Q: What does rev-vdW-DF2 give for TiSnZr2Te8 (No. 12)?
A: The atomic volume is 31.1 Å3/atom.

Task: estimate the MACE-MPA-0 (machine-learned potential) result for AgEuTeF (No. 129) (under uniaxial strain of +1.5% in the [110] direction).
Answer: strain energy per atom 0.877 meV per atom and uniaxial stress σ (positive in tension) 0.809 GPa

Q: What does WC give for Al2BaO4 (No. 182) (under uniaxial strain of +1.2% in the [0001] direction)?
A: The calculated VBM–CBM gap is 3.99 eV.
Measurements on Al2BaO4 (P63) find an optical gap of 6.5 eV (roughly, at 10 K, by ultraviolet excitation spectroscopy, on a powder).

Q: What does GGA-PBEsol give for ZnCdGeSe4 (No. 82) (-3% (001) biaxial strain)?
A: The atomic volume is 24.1 Å3/atom.